First-principles data

InNi₂La [#51]
functional: r²SCAN
calculated band gap: 0.00 eV

Ba2SnBr3Cl3 [P31m]
functional: HSEsol
calculated band gap: 4.22 eV

Fe₂N₂H₆S₃ [#155]
functional: r²SCAN
calculated band gap: 1.66 eV

glaserite-type Tl2MoO4 [P-3m1]
functional: HSE06
calculated band gap: 4.07 eV

Mn4Fe2BeSi2 [Amm2]
functional: r²SCAN
calculated band gap: 0.00 eV

LuBa₂F₇ [#2]
functional: DD-r²SCANH with spin-orbit coupling
calculated band gap: 11.89 eV

C₂N₄Se₂ [#12]
functional: r²SCAN+D4
calculated band gap: 1.72 eV

Tl₂GeTe₄ [#23]
functional: HSE06
calculated band gap: 0.78 eV

rhombohedral perovskite CsGeBr₃
functional: DD-RSH-CAM with spin-orbit coupling
calculated band gap: 1.99 eV

Re₂Er₃Si₃ [#193]
functional: r²SCAN
remark: 4f levels left out
calculated band gap: 0.00 eV

NaCsSi₂ [#15]
functional: HSE06
calculated band gap: 1.55 eV

InAg₂Li₄ [#12]
functional: GGA-PBEsol
calculated band gap: 0.00 eV

SnBr2 [Pnma]
functional: vdW-DF-cx
calculated band gap: 2.61 eV
observed: band gap = 3.4 eV (powder, 300 K, diffuse reflectance)

As8S9Cl2 [Cm]
functional: r²SCAN+D4
calculated band gap: 1.81 eV

BiTaO4 [Pnna]
functional: r²SCANh
calculated band gap: 4.37 eV
observed: BiTaO4 (phase not stated): band gap = 2.6 eV

K2YCuSe3 [P21/m]
functional: HSE06
calculated band gap: 0.57 eV

ThCdBr₆ [#163]
functional: r²SCAN
calculated band gap: 3.97 eV

AlGe₂O₆H [#62]
functional: r²SCAN
calculated band gap: 3.34 eV

spinel Al₂CdO₄ [#227]
functional: r²SCAN+rVV10
calculated band gap: 3.40 eV

VCrTlCl₆ [#12]
functional: r²SCAN+U
calculated band gap: 1.07 eV

Li2In3 [I4/mmm]
functional: r²SCAN
calculated band gap: 0.00 eV

PtBiTe [#156]
functional: r²SCAN
calculated band gap: 0.00 eV
observed: PtBiTe (pyrite type): band gap = 0 eV (a metal, no gap)

LiBO₂ [#33]
functional: HSE06
calculated band gap: 10.04 eV
observed: LiBO2 (P21/c): optical gap = 7.56 eV (vacuum-UV transmission cutoff)

Lu2HgF8 [Cm]
functional: HSE06
calculated band gap: 5.41 eV

NaGa(CO3)(OH)2 [Imma]
functional: DD-r²SCANH with spin-orbit coupling
calculated band gap: 8.78 eV

WNbC₂ [#62]
functional: r²SCAN
calculated band gap: 0.00 eV

VMgNa₃O₅ [#12]
functional: HSE06
calculated band gap: 3.40 eV

CrTlO₂ [#166]
functional: r²SCAN+rVV10
calculated band gap: 0.00 eV

BiYNa₂S₄ [#5]
functional: HSE06
calculated band gap: 1.56 eV

PtNb₂C [#194]
functional: r²SCAN
calculated band gap: 0.00 eV

In₂MgSe₄ [#166]
functional: HSE06
calculated band gap: 1.34 eV

TaTbB₄ [#191]
functional: GGA-PBE
remark: 4f levels left out
calculated band gap: 0.00 eV